LaAgTiO4 (P4/nmm): calculated and measured properties

Volume. Calculations give 13.3 Å³/atom with PET-OMAD-S (machine-learned potential), 13.34 Å³/atom with HSE, 12.94 Å³/atom with HSEsol, 13.18 Å³/atom with r²SCAN+rVV10, 13.06 Å³/atom with GGA-PBEsol, 13.93 Å³/atom with PET-MAD-S 1.6 (machine-learned potential), 13.35 Å³/atom with r²SCAN, 13.64 Å³/atom with N12 and 13.4 Å³/atom with r²SCAN+U. Measurements give 13.31 Å³/atom (diffraction).

Lattice constant a. Calculations give 3.715 Å with HSE. Experiment gives 3.747 Å (diffraction).

Lattice constant c. Calculations give 13.15 Å with HSE. In the lab it is 13.275 Å (diffraction).